Simulation summary

## Y2Al2SiGe [C2/m], 2 + 2 superlattice
PET-OMAD-S (machine-learned potential) results
E_f: -0.7 eV/atom

## NbTaK2O6 [No. 160]
SevenNet-l3i5 (machine-learned potential) results
E_f: -2.6 eV/atom

## SnCs2GeI4Br2 [No. 47], superlattice with a 1 + 1 repeat
PET-OMat-S (machine-learned potential) results
E_f: -1.1 eV/atom

## HfGeSi2O8 [No. 25], superlattice with a 2 + 2 repeat
MACE-MPA-0 (machine-learned potential) results
E_f: -2.6 eV/atom

## Pb2Si2CGe3 [Pmm2]
DFT-PBEsol results
E_f: 0.4 eV/atom

## SrBaO4 [No. 123], superlattice with a 1 + 1 repeat
DFT-r2SCAN results
E_f: -2.1 eV/atom

## Zn2La [No. 191]
DFT-r2SCAN results
E_f: -0.4 eV/atom
lab value: Zn2La (Imma): formation enthalpy = -101.1 kJ/mol (powder, 298 K, solution calorimetry in liquid tin)

## WMoN2 [No. 156], superlattice with a 2 + 2 repeat
DFT-PBE results
remark: doubtful: it includes the strain energy of another functional's geometry
E_f: -0.3 eV/atom

## LuIr3B2 [P6/mmm]
SCAN results
E_f: -0.8 eV/atom

## Ta2SiGe [Pmm2]
MACE-MPA-0 (machine-learned potential) results
E_f: -0.2 eV/atom

## YLaGe4 [No. 191], superlattice with a 1 + 1 repeat
DFT-PBE results
remark: doubtful: it includes the strain energy of another functional's geometry
E_f: -0.6 eV/atom

## 2H-ScCuO2 [No. 194]
DFT-PBEsol results
E_f: -2.4 eV/atom

## NbTaZrHfSe8 [No. 6], superlattice with a 2 + 2 repeat
r2SCAN+D3(BJ) results
E_f: -1.2 eV/atom

## HgZnCd2S2Se2 [No. 160], superlattice with a 2 + 2 repeat
AM05 results
E_f: -0.5 eV/atom

## In2PSb [R3m]
revTPSS results
remark: doubtful: it includes the strain energy of another functional's geometry
E_f: 0.0 eV/atom

## NbTaLiNaO6 [No. 146], superlattice with a 2 + 2 repeat
MACE-MPA-0+D3(BJ) (machine-learned potential) results
E_f: -2.8 eV/atom